Calculations on a sheet of GaS (+6% uniaxial strain in its plane, at right angles to a shortest lattice vector) with PBEsol yield a calculated band gap of 2.02 eV.
Calculations on LiNiRhO4 in #74 with PBE+U yield a total magnetic moment per atom of 0.00 μ_B/atom.
With PBEsol, we obtain for YAlO3 in #74 an electron effective mass m* of 0.78 mₑ.
Calculations on BaPI in #9 with PBE+D3 (remark: doubtful: the gap is so narrow that the bands may be inverted) yield a harmonic average of the effective mass of holes over crystal directions of 1.551 mₑ.
Calculations on BaCu2Se2 in #139 with LDA yield a formation energy from the elements of -0.90 eV/atom.
With PBE, we obtain for CoPdF4 in Cmmm a V/N of 13.2 A^3/atom.
Calculations on TiW4Ru5 in #123 ((001)-plane biaxial strain: +2.4%) with revTPSS yield a V/N of 14.7 A^3/atom.
With PET-MAD-S 1.6 (machine-learned potential), we obtain for Ti3IrSi4 in #6 (-2.25% [100] uniaxial strain) a V/N of 14.2 A^3/atom.
Calculations on PtNiGeSi in #11 ((100)-plane biaxial strain: -1.5%) with PBEsol yield an average DOS within approximately ±0.2 eV of the Fermi level of 0.330 states/eV per atom.
With PET-MAD-S 1.6 (machine-learned potential), we obtain for Cd3AsBi in #67 a formation energy from the elements of 0.05 eV/atom.
Calculations on ordered Cd0.5Hg0.5S in #115 (applied [110]–[001] shear of +6.75%) with r2SCAN (remark: without LO-TO splitting) yield a highest phonon wavenumber at q = 0 (without LO–TO splitting) of 278 cm⁻¹.
Calculations on Si in #12 with r2SCAN yield a Voigt–Reuss–Hill shear modulus of 58.88 GPa, a VRH Young's modulus of 144.4 GPa, a Hill-averaged Poisson ratio of 0.226, a Vickers hardness H_V from an empirical formula of 8.890 GPa and a polycrystalline longitudinal elastic wave velocity v_l of 8.660 km/s. As measured, Si (Fd-3m) has a shear modulus of 64 GPa (300 K), a Young's modulus of 160 GPa (298 K), a Vickers hardness of 12 GPa and a longitudinal speed of sound of 9101 m/s. As measured, Si (diamond cubic, Fd-3m) has a Poisson's ratio of 0.28 (300 K, (100) orientation).
With r2SCAN, we obtain for Au2In3Sn in #166 (R-3m chemical order, 50% hetero-pairs) a formation energy from the elements of -0.26 eV/atom.
With PBEsol, we obtain for C15 HfMo2 a V/N of 17.5 A^3/atom. Measurements on it find a volume of 17.97 Å³/atom (diffraction).
Calculations on TlI in #194 with rev-vdW-DF2 yield a V/N of 53.0 A^3/atom. Experimentally, TlI (Pm-3m) has a volume of 36.99 Å³/atom (diffraction).
Calculations on Sr2HfNbO6 in #123 (pressure: 6 GPa) with r2SCAN+D3(BJ)-ATM yield a V/N of 13.1 A^3/atom.